formula & space group & system & theory & result & experimental value \\
\hline
Al2SbAs & P-4m2 & P substituting for As, 1 in 8 & PBEsol & lattice parameter a 4.173 Å; length of lattice vector c 5.910 Å; mean distance between the dopant and its 4 nearest neighbours 2.424 Å; per-atom volume change ΔV/V$_{0}$ -0.708 % & - \\
BN & Cmc2$_{1}$ & Si at the N position, +1% (11$\bar{2}$0) epitaxial strain, dopant fraction 1/16 & PBEsol & lattice parameter a 2.609 Å; unit cell dimension b 4.448 Å; length of lattice vector c 4.247 Å; mean distance between the dopant and its 4 nearest neighbours 1.839 Å; per-atom volume change ΔV/V$_{0}$ 2.818 % & - \\
KCuZrS$_{3}$ & Cmcm & Zn at the Cu position, substitution level 1/6 & PBE & lattice parameter a 3.748 Å; length of lattice vector c 9.872 Å; mean distance between the dopant and its 4 nearest neighbours 2.320 Å; per-atom volume change ΔV/V$_{0}$ 0.508 % & - \\
ordered Sc$_{0.75}$Al$_{0.25}$N & R$\bar{3}$m & - & PBEsol & lattice parameter a 3.097 Å; length of lattice vector c 30.16 Å & - \\
Ga$_{3}$As$_{2}$P & I$\bar{4}$m2 & - & r²SCAN & lattice parameter a 3.955 Å; length of lattice vector c 16.79 Å & - \\
WSiC2 & P3m1 & - & PBEsol & lattice parameter a 3.088 Å; length of lattice vector c 5.583 Å & - \\
Ti$_{3}$AlC & Pm$\bar{3}$m & - & PBEsol & lattice parameter a 4.143 Å & a = 4.156 Å (perovskite) \\
α-Sr$_{2}$VO$_{4}$ & - & Fe at the vanadium position, substitution level 1/5 & r²SCAN & lattice parameter a 3.821 Å; length of lattice vector c 12.62 Å; mean distance between the dopant and its 6 nearest neighbours 2.003 Å; per-atom volume change ΔV/V$_{0}$ 0.752 % & - \\
Ag$_{4}$BrClI$_{2}$ & I4mm & - & PBE+D3(BJ) & lattice parameter a 6.314 Å; length of lattice vector c 10.77 Å; mass density 6.195 g/cm³; mean nearest-neighbor separation 2.741 Å; mean interlayer d-spacing 5.383 Å & - \\
ordered Al$_{3}$Si$_{0.5}$Ge$_{0.5}$ & P$\bar{6}$m2 & Zn at the Ge position, x_Zn = 25% & PBE & lattice parameter a 5.668 Å; length of lattice vector c 4.777 Å; mean distance between the dopant and its 12 nearest neighbours 2.845 Å; per-atom volume change ΔV/V$_{0}$ -0.716 % & - \\
rhombohedral Sb & R$\bar{3}$m & substitutional Pb atom, substitution level 1/32 & PBEsol & lattice parameter a 4.312 Å; length of lattice vector c 11.14 Å; mean distance between the dopant and its 6 nearest neighbours 3.141 Å; per-atom volume change ΔV/V$_{0}$ 0.398 % & - \\
R-Nb2O5 & C2/m & Ru substituting for Nb, 12.5% Ru & r²SCAN & lattice parameter a 12.84 Å; unit cell dimension b 3.829 Å; length of lattice vector c 3.945 Å; mean distance between the dopant and its 6 nearest neighbours 1.956 Å; per-atom volume change ΔV/V$_{0}$ -1.115 % & - \\
ThCr2Si2-type LaCo2P2 & I4/mmm & - & PBEsol & lattice parameter a 3.727 Å; length of lattice vector c 11.07 Å & a = 3.814, c = 11.041 Å (tetragonal layered ThCr2Si2-type, powder, diffraction) \\
SiO2 & P6322 & Al substituting for Si, 1 in 12 & PBEsol & lattice parameter a 5.114 Å; length of lattice vector c 8.633 Å; mean distance between the dopant and its 4 nearest neighbours 1.737 Å; per-atom volume change ΔV/V$_{0}$ 2.546 % & - \\
spinel Na$_{2}$WO$_{4}$ & - & vanadium at the W position, substitution level 1/4 & PBE & lattice parameter a 9.215 Å; mean distance between the dopant and its 4 nearest neighbours 1.732 Å; per-atom volume change ΔV/V$_{0}$ -1.109 % & - \\
NaCu$_{2}$ & Fd$\bar{3}$m & - & r²SCAN & lattice parameter a 7.142 Å & - \\
Ir$_{2}$Pt$_{2}$GeSi$_{3}$ & Pm & As at the Si position (site 2 of 3), x_As = 8.33% & r²SCAN & lattice parameter a 5.487 Å; unit cell dimension b 3.620 Å; length of lattice vector c 6.086 Å; mean distance between the dopant and its 8 nearest neighbours 2.632 Å; per-atom volume change ΔV/V$_{0}$ 0.730 % & - \\
TiSe & Pnma & Sn at the Ti position, x_Sn = 25% & PBEsol & lattice parameter a 6.800 Å; unit cell dimension b 3.413 Å; length of lattice vector c 6.531 Å; mean distance between the dopant and its 8 nearest neighbours 2.978 Å; per-atom volume change ΔV/V$_{0}$ 12.50 % & - \\
CoFe & Cmmm & - & PBEsol & lattice parameter a 2.779 Å; unit cell dimension b 3.975 Å; length of lattice vector c 3.939 Å; mass density 8.761 g/cm³; mean nearest-neighbor separation 2.410 Å; minimum distance between any two atoms 2.410 Å & CoFe (wairauite, Pm-3m): density 8.2 g/cm³ \\
InGaO3 & R-3 & - & PBE & lattice parameter a 5.305 Å; length of lattice vector c 14.31 Å & - \\
AgCuIn$_{4}$ & I422 & Pt at the Ag position, substitution level 1/4 & PBEsol & lattice parameter a 6.709 Å; length of lattice vector c 5.392 Å; mean distance between the dopant and its 10 nearest neighbours 2.795 Å; per-atom volume change ΔV/V$_{0}$ -1.222 % & - \\
Be$_{4}$NiSi & F$\bar{4}$3m & Ge at the Be position, substitution level 1/16 & PBEsol & lattice parameter a 6.063 Å; mean distance between the dopant and its 6 nearest neighbours 2.204 Å; per-atom volume change ΔV/V$_{0}$ 6.695 % & - \\
Be5Au & F-43m & Si substituting for Be (6-fold site), 2.5% Si & PBE & lattice parameter a 6.150 Å; mean distance between the dopant and its 6 nearest neighbours 2.229 Å; per-atom volume change ΔV/V$_{0}$ 1.834 % & - \\
cubic perovskite NaZnF$_{3}$ & - & - & PBE & lattice parameter a 4.058 Å; mass density 3.613 g/cm³; mean nearest-neighbor separation 2.197 Å; average distance between Na and its 12 nearest neighbours 2.869 Å & - \\
YScTa$_{2}$O$_{8}$ & P2 & - & PBEsol & lattice parameter a 4.961 Å; unit cell dimension b 5.651 Å; length of lattice vector c 5.178 Å & - \\
InAlPAs & P3m1 & - & PBEsol & lattice parameter a 4.064 Å; length of lattice vector c 6.726 Å & - \\
ordered Hf$_{0.5}$Zr$_{0.5}$S$_{2}$ & P$\bar{3}$m1 & As at the S position (site 2 of 4), substitution level 1/24 & PBE+D3(BJ) & lattice parameter a 3.617 Å; length of lattice vector c 22.77 Å; mean distance between the dopant and its 3 nearest neighbours 2.663 Å; per-atom volume change ΔV/V$_{0}$ -0.660 % & - \\
TiMo$_{7}$N$_{8}$ & P3m1 & P at the N position (site 2 of 4), substitution level 1/16 & r²SCAN & lattice parameter a 5.822 Å; length of lattice vector c 5.630 Å; mean distance between the dopant and its 6 nearest neighbours 2.357 Å; per-atom volume change ΔV/V$_{0}$ 3.476 % & - \\
PbSi4Ge5 & I-4 & - & PBEsol & lattice parameter a 8.960 Å; length of lattice vector c 5.682 Å & - \\
PtPdSi & I$\bar{4}$m2 & - & PBEsol & lattice parameter a 4.017 Å; length of lattice vector c 5.639 Å & - \\
GaAl2N2As & P21 & - & PBE & lattice parameter a 5.932 Å; unit cell dimension b 5.527 Å; length of lattice vector c 5.940 Å; mass density 4.431 g/cm³; mean nearest-neighbor separation 2.022 Å; angle β between the conventional lattice vectors a and c 119.3 degrees & - \\
Hf$_{3}$TaSSe$_{7}$ & - & nanosheet & PBE & lattice parameter a 6.376 Å; unit cell dimension b 7.354 Å; mean nearest-neighbor separation 2.601 Å; z$_{max}$ − z$_{min}$ of the atomic positions 3.240 Å; average distance between S and its 3 nearest neighbours 2.542 Å & - \\